First-principles data

Formula	Space group	System	observed	Theory	Remark	Result
TiMoN$_2$	#25	-	-	vdW-DF-cx	-	average DOS within approximately ±0.2 eV of the Fermi level 0.077 states/eV per atom
ScGaN$_2$	#156	-	-	r2SCAN+rVV10	-	calculated electronic band gap 2.54 eV
ScBP$_2$	#164	-	-	rVV10	-	average DOS within approximately ±0.2 eV of the Fermi level 0.266 states/eV per atom
NbWMoSi6	Fmm2	+2.4% biaxial strain in the (001) plane	-	r²SCAN	-	calculated electronic band gap 0.00 eV
AlSb	#129	-	AlSb (F-43m): formation enthalpy = -50.4 kJ/mol, or -0.261 eV/atom (298 K)	rev-vdW-DF2	-	formation enthalpy 0.18 eV per atom
CoF$_2$	#136	-	-	PBEsol	-	calculated electronic band gap 0.20 eV
W$_2$ReMoO$_8$	-	isolated sheet	-	LDA	-	average DOS within approximately ±0.2 eV of the Fermi level 0.345 states/eV per atom
MoW$_3$S$_6$Se$_2$	#8	-	-	r²SCAN	doubtful	m$_e$* 0.52 m₀
CeCoSi	#129	-	-	PBEsol	-	average DOS within approximately ±0.2 eV of the Fermi level 1.615 states/eV per atom; spin polarization near E$_F$ 76.66 %; largest single-site spin moment (m$_{max}$) 0.612 μ_B
NiSi	#194	started as NiAs type	NiSi (Pnma): formation enthalpy = -86.3 kJ/mol	PBE	-	formation enthalpy -0.40 eV per atom
Co$_2$GeSi	#123	-	-	PBEsol	-	volume 11.2 Å^3/atom
cubic ScN	-	+2.4% uniaxial strain along [110]	ScN (Fm-3m): highest zone-centre phonon = 340.7 cm⁻¹ (film, spectroscopic ellipsometry)	PBEsol	without LO-TO splitting	ω$_{max}$(Γ) 326 1/cm